Simulation summary

Q: What does r²SCAN give for a neutral missing O atom in MgK2C2O6 (R-3m) (calculated in a cell of 44 atoms)?
A: The calculated width of the largest electronic gap close to EF is 3.520 eV and the calculated HOMO-LUMO energy gap ΔEHL is 3.520 eV.

Q: What does HSE give for CrRb2F5 (P4/mmm)?
A: The calculated width of the largest electronic gap close to EF is 5.133 eV, the calculated HOMO-LUMO energy gap ΔEHL is 5.133 eV and the maximum local spin moment is 2.559 μB.

Q: What does HSE give for a neutral Te-on-Se antisite defect (site 2 of 2) in Zn6Se5Te (P31m) (calculated in a cell of 36 atoms)?
A: The calculated width of the largest electronic gap close to EF is 2.179 eV and the calculated HOMO-LUMO energy gap ΔEHL is 2.179 eV.

Task: estimate the PBEsol+D3(BJ) result for a neutral missing O atom in pyrope garnet Al2Mg3Si3O12 (calculated in a cell of 80 atoms).
Answer: calculated width of the largest electronic gap close to EF 3.395 eV and calculated HOMO-LUMO energy gap ΔEHL 3.395 eV
Measurements on undoped Al2Mg3Si3O12 (pyrope, Ia-3d) find a band gap of 8.7 eV (300 K, normal-incidence specular reflectance).

Q: What does HSE give for a neutral Ca-on-Rb antisite defect in Bi2MgCaRb2 (P-4m2) (calculated in a cell of 24 atoms)?
A: The calculated width of the largest electronic gap close to EF is 0.743 eV and the calculated HOMO-LUMO energy gap ΔEHL is 0.000 eV.

Q: What does B3PW91 give for a neutral missing Se atom (next to 2 Mn) in MnGdCsSe3 (Cmcm) (calculated in a cell of 36 atoms) (remark: not the ground state; doubtful: the run may have ended in a false, metastable or unconverged electronic or spin state)?
A: The calculated width of the largest electronic gap close to EF is 1.084 eV and the net magnetic moment of the simulation cell (spin only) is 70 μB.

Task: estimate the HISS result for Al3TmB4O12 (R32) (remark: doubtful).
Answer: calculated width of the largest electronic gap close to EF 5.729 eV

Task: estimate the HSE result for a neutral Mg-on-Cd antisite defect (site 2 of 2) in ordered Mg0.375Cd0.25Zn0.375S (Pm) (calculated in a cell of 32 atoms).
Answer: calculated width of the largest electronic gap close to EF 3.196 eV and calculated HOMO-LUMO energy gap ΔEHL 3.196 eV

Task: estimate the HISS result for a neutral As-on-Sb antisite defect in In7As5Sb2 (I-4m2) (calculated in a cell of 28 atoms).
Answer: calculated width of the largest electronic gap close to EF 0.375 eV and calculated HOMO-LUMO energy gap ΔEHL 0.375 eV

Task: estimate the DD-RSH-CAM result for InCu2TlCl6 (R-3).
Answer: calculated width of the largest electronic gap close to EF 4.808 eV and calculated HOMO-LUMO energy gap ΔEHL 4.808 eV

Task: estimate the GGA-PBEsol result for Ru replacing Si in chalcopyrite CdSiAs2 (I-42d) (1/8 substitution).
Answer: calculated width of the largest electronic gap close to EF 0.249 eV and calculated HOMO-LUMO energy gap ΔEHL 0.249 eV
Experimentally, undoped CdSiAs2 (I-42d) has a band gap of 1.6 eV.

Task: estimate the rVV10 result for a neutral Sb vacancy in Sn2Sb2Se5 (P-3m1) (36-atom cell).
Answer: calculated width of the largest electronic gap close to EF 0.262 eV and calculated HOMO-LUMO energy gap ΔEHL 0.000 eV